DFT results

Within revPBE+D3(BJ), Ca3GeO (Pm-3m) (on the lattice of Ca3PbO) is found to have a lowest optical phonon at the zone centre (negative if imaginary) of 92.48 cm⁻¹.
SnSiO4 (#216) was studied in PBEsol, where its shear modulus (Hill average) equals 22.70 GPa, its Young's modulus (Hill average) equals 63.70 GPa, its elastic constant C11 equals 124.3 GPa, its elastic constant C12 equals 101.9 GPa and its elastic constant C44 equals 36.29 GPa.
Experimentally, unstrained GeO2 (P42/mnm) has an electronic permittivity of 4.4 (along c). Experimentally, unstrained GeO2 (crystalline, 6-coordinated Ge, P42/mnm) has a refractive index of 2.016 (at 589 nm, mean over crystal directions if anisotropic). rutile GeO2 (P42/mnm) (+2.25% biaxial strain in the (001) plane) was studied in PBE (remark: doubtful), where its mean electronic relative permittivity equals 4.655 and its long-wavelength refractive index (mean over directions) equals 2.158.
Within PBE, VTiNbO6 (#8) ((001) in-plane biaxial strain of -1.5%) is found to have a volume of 11.6 Å³ per atom.